{"formula": "germanium-IV", "case": "Al at a substitutional site, 1/32 substitution", "xc": "DFT (r2SCAN)", "density of electronic states g(E) within roughly 0.4 eV on either side of the Fermi level [states/eV per atom]": 0.135}
{"formula": "Sb2SeTe2", "sg": "R-3m", "case": "sheet, 3 layers", "experiment": "bulk Sb2SeTe2 (alloy, R-3m): band gap 0.42 eV (98 K, FTIR)", "xc": "hybrid DFT (HSE06)", "calculated minimum direct energy gap [eV]": 0.612}